Calculated properties

With DFT-r2SCAN, we obtain for Pt4NiLa3 (space group P-6) a formation energy of -1.02 eV/atom.
Calculations on InIrLi2 (space group F-43m) with DFT-r2SCAN yield a density of 8.68 g/cm³, an energy above competing phases of 35 meV/atom, a cohesive energy of 3.49 eV/atom and a states at Fermi level of 0.29 per eV per atom.
With HSE06, on the structure from r2SCAN+rVV10, we obtain for ordered NaBr0.5Cl2.5 (space group C2/m) an electronic permittivity in HSE06 of 3.23.
Calculations on cubic CdO2 (space group Pa-3) with DFT-r2SCAN yield a volume of 12.5 Å³/atom.
With Boltzmann equation in PET-MAD, on a structure that the potential relaxed and DFT didn't, we obtain for PdSeS (space group P212121) (temperature: 300) a mean lattice thermal conductivity at 300 K by the Boltzmann equation in a learned potential of 9.90 W/(m K), a mean lattice thermal conductivity with one isotope of each element at 300 K by the Boltzmann equation in a learned potential of 10.27 W/(m K), a mean width of the phonons, as a share of their frequency, at 300 K by the Boltzmann equation in a learned potential of 0.9 %, a share of the lattice thermal conductivity that is tunnelling between modes at 300 K by the Boltzmann equation in a learned potential of 1 %, a share of the heat-carrying phonons' scattering that is by four-phonon collisions at 300 K by the Boltzmann equation in a learned potential of 13 % and a free path beyond which half of the heat is carried at 300 K by the Boltzmann equation in a learned potential of 48.5 nm.
With Boltzmann equation in r2SCAN, we obtain for filled skutterudite Fe4CeP12 (space group Im-3) a mean width of the phonons, as a share of their frequency, at 300 K by the Boltzmann equation in r2SCAN of 0.3 %.
With PBEsol, with the gap widened to HSE06's, we obtain for LiNaTe (space group P4/nmm) (carriers: electrons) an electronic permittivity with the gap widened to HSE06's of 4.7 and a static permittivity with the gap widened to HSE06's of 9.9.
With DFT-r2SCAN, we obtain for SnMg2S4 (space group I4/mmm) a formation energy of -1.04 eV/atom.
Calculations on Ti6Sn2B (space group P-62m) with DFT-r2SCAN yield a net magnetic moment of 0.00 μB/atom.
With r2SCAN+rVV10, we obtain for Ba2NI (space group R-3m) a change of the mean refractive index with pressure of 16.73 10⁻³ per GPa, a largest stress-optic coefficient of 55 per TPa, a largest acousto-optic figure of merit for longitudinal sound of 24.09 10⁻¹⁵ s³/kg and a largest Brillouin figure n⁷p²/ρv of 810.3 10⁻⁹ m² s/kg.
With r2SCAN+rVV10, we obtain for Cs3Sb2I9 (space group P-3m1) a volume of 45.1 Å³/atom. When it is measured, the volume is 45.73 Å³/atom (diffraction).
Calculations on Na2TmHg2Tl3 (space group Cmcm) with DFT-r2SCAN yield a density of 10.00 g/cm³ and a states at Fermi level of 0.419 per eV per atom.
Calculations on AgHgAuS2 (space group C2/c) with r2SCAN+rVV10 yield a volume of 22.8 Å³/atom.
With DFT-PBEsol, we obtain for Mo2CH (space group P4/mmm) a net magnetic moment of 0.00 μB/atom.
With DFT-r2SCAN, we obtain for TiTeSe (space group P3m1) an energy above competing phases of -8 meV/atom and a states at Fermi level of 0.34 per eV per atom.
With DFT-r2SCAN, we obtain for Pb2YSbO6 (space group C2/c) (temperature: 300) a share of the heat-carrying phonons' scattering that is by four-phonon collisions at 300 K by the Boltzmann equation in r2SCAN of 15 % and a free path beyond which half of the heat is carried at 300 K by the Boltzmann equation in r2SCAN of 9.9 nm.